Calculated properties

According to r2SCAN+rVV10, Ni2Si (Pnma) has a volume of 10.6 Å³ per atom. Experimentally, it has a volume of 10.92 Å³/atom (diffraction).
At the LAK level, Cu3 Nb1 (Fm-3m, no. 225) shows a calculated band gap of 0.00 eV.
At the r²SCAN level, Ni3Au3Ga2 (Pmmm) shows a bulk modulus of 170 GPa.
At the PBEsol level, W4Ru2CoCu (Amm2) (-1% uniaxial strain along [001]) shows a volume of 13.9 Å³ per atom.
At the PBEsol+DMFT level, Rh (Fm-3m) (+2% uniaxial strain along [110]) shows a largest lasting moment of a d shell in the paramagnet of 0.144 μB, a largest instantaneous moment of a d shell of 1.327 μB and a mass enhancement of the quasiparticles of 1.232.
At the r2SCAN+SOC level, Bi2 Cd1 O6 (P-31m, no. 162) shows a calculated band gap of 0.34 eV.
At the PBEsol level, Cl1 Eu1 H1 (P4/nmm, no. 129) (+1% [110] uniaxial strain, lateral dimensions fixed) shows a mean distance to the nearest neighbour of 2.580 Å, a shortest distance from Eu to its first shell of neighbours of 2.397 Å and a longest distance from Eu to its first shell of neighbours of 2.397 Å.
At the PBEsol level, Ag2 Ta3 (I4/mmm, no. 139) (constrained to the Ta3Cu2 lattice) shows a density of states within about 0.2 eV of the Fermi level of 0.525 states/eV per atom.